Simulation summary

PtAu₅ (P4/mmm) was studied in PET-MAD-S 1.6 (machine-learned potential), where its ΔEf equals 0.02 eV/atom.
CdZn₂BiSb (P3m1) (1/1 SL) was studied in HSE06 hybrid DFT, where its average DOS within approximately ±0.4 eV of the Fermi level equals 0.227 states/eV per atom.
Lu2BiO2 (I4/mmm) was studied in r2SCAN meta-GGA, where its optical extinction coefficient at a wavelength of 589 nm equals 0.362, its real part of the complex refractive index at 193 nm equals 1.383 and its optical extinction coefficient at a wavelength of 193 nm equals 1.732.
Hf4MnFe3 (P4/mmm) was studied in DFT (PBEsol), where its magnetic moment per atom equals 0.04 μ_B/atom.
A sheet of TaSe2 (two layers, parallel, Se over Ta) was studied in r2SCAN+D3(BJ), where its work function equals 4.77 eV.
Within DFT (PBEsol), Nb₃Si (Pmmn) is found to have a V/N of 16.4 Å³ per atom. Experimentally, Nb3Si (Pm-3m) has a volume of 18.79 Å³/atom (diffraction).
Within r2SCAN meta-GGA, Ga (Cmcm) is found to have a lattice constant a of 2.701 Å, a lattice parameter b of 7.986 Å, a c of 3.360 Å, a density of 6.389 g/cm^3, a mean nearest-neighbour (NN) spacing of 2.701 Å and a mean separation ⟨d⟩ between gallium and its 8 closest neighbors of 2.779 Å. When it is measured, a = 2.9, b = 8.13, c = 3.17 Å (257 K, diffraction, on the paper's own axes). When Ga (orthorhombic, A11, Cmce) is measured, the density is 5.907 g/cm³.
TaMoCu₃Ni₃ (P6̄m2) (1/1 SL) was studied in DFT (PBEsol), where its average DOS within approximately ±0.4 eV of the Fermi level equals 1.048 states/eV per atom.
W₃Sn (Pm3̄n) was studied in SCAN, where its power reflection coefficient at 589 nm equals 54.41 %, its real part of the complex refractive index at 589 nm equals 4.594, its optical extinction coefficient at a wavelength of 589 nm equals 3.002, its real part of the complex refractive index at 193 nm equals 1.821 and its optical extinction coefficient at a wavelength of 193 nm equals 2.519.
TiWMn (I4mm) was studied in SCAN+rVV10, where its average DOS within approximately ±0.4 eV of the Fermi level equals 0.451 states/eV per atom.
Within r2SCAN meta-GGA, CdHgTe2 (P4/nmm) (4 + 4 superlattice) is found to have a V/N of 28.4 Å³ per atom.
Y2SiGe (C2/m) (4 + 4 superlattice) was studied in r2SCAN meta-GGA, where its mean separation ⟨d⟩ between silicon and its 2 closest neighbors equals 2.507 Å and its mean separation ⟨d⟩ between germanium and its 2 closest neighbors equals 2.671 Å.
HfRuSi (P6̄m2) was studied in r2SCAN meta-GGA, where its V/N equals 15.9 Å³ per atom.
Within DFT (PBEsol), CsAg2IBrCl (Amm2) (1 + 1 superlattice) is found to have an electron effective mass of 0.33 m_e.
Within HSE06 hybrid DFT, EuCuSeF (P4/nmm) is found to have a maximum local spin moment of 6.714 Bohr magnetons.
Within SOGGA, Gd₄BiSbO₄ (P4/mmm) (1/1 SL) (remark: doubtful: it includes the strain energy of another functional's geometry) is found to have a ΔEf of -2.72 eV/atom.
PtPdNiGa (Pmmm) was studied in HSE06 hybrid DFT, where its V/N equals 14.0 Å³ per atom.
Within r2SCAN meta-GGA, ScRh₂NiC (P4/mmm) is found to have a V/N of 12.9 Å³ per atom.
BSiGeAs (P4̄) (2/2 SL) was studied in DFT (PBEsol), where its V/N equals 17.0 Å³ per atom.
Within HSE06 hybrid DFT, Nd₂O₃ (P3̄m1) (remark: doubtful) is found to have a calculated band gap of 4.58 eV. Experiment gives Nd2O3 (P-3m1) a band gap of 4.7 eV (single crystal, optical absorption edge).
CrFeSiGe (P4/nmm) (1 + 1 superlattice) was studied in DFT (PBEsol), where its calculated band gap equals 0.00 eV.
Within r2SCAN+D4, ordered Mg₀.₇₅Zn₀.₂₅Se₀.₂₅S₀.₂₅Te₀.₅ (Pmm2) (1/1 SL) is found to have a V/N of 27.4 Å³ per atom.
Within r2SCAN meta-GGA, HfTiFe3As2 (R3m) (2 + 2 superlattice) (remark: doubtful) is found to have an electron effective mass of 7.84 m_e.
Sr₄CuAuBi₂ (P4/mmm) (1/1 SL) was studied in PBEsol+D3(BJ) (remark: doubtful: it includes the strain energy of another functional's geometry), where its ΔEf equals -0.68 eV/atom.
NbNiPt (Pmmm) (1/1 SL) was studied in r2SCAN+rVV10, where its average DOS within approximately ±0.4 eV of the Fermi level equals 0.670 states/eV per atom.
LaCoGe2Si (I4mm) was studied in DFT (PBEsol), where its V/N equals 17.5 Å³ per atom.
Within mBEEF, Ag₂SiSSe₂ (Cmc2₁) (remark: doubtful: it includes the strain energy of another functional's geometry) is found to have a ΔEf of -0.33 eV/atom.
Within DFT (PBEsol), HfTiAs (I4/mmm) (1/1 SL) is found to have a V/N of 17.5 Å³ per atom.
BaPdAgBi₂ (P4/nmm) was studied in TPSS, where its average DOS within approximately ±0.4 eV of the Fermi level equals 0.379 states/eV per atom.
Within EAM (force field), CsCl-type TaW is found to have a V/N of 16.8 Å³ per atom.
Ni4CuAu (P-3m1) (2 + 2 superlattice) was studied in DFT (PBEsol), where its V/N equals 11.9 Å³ per atom.
ZnSbP (R3m) was studied in DFT-LDA, where its average DOS within approximately ±0.4 eV of the Fermi level equals 0.318 states/eV per atom.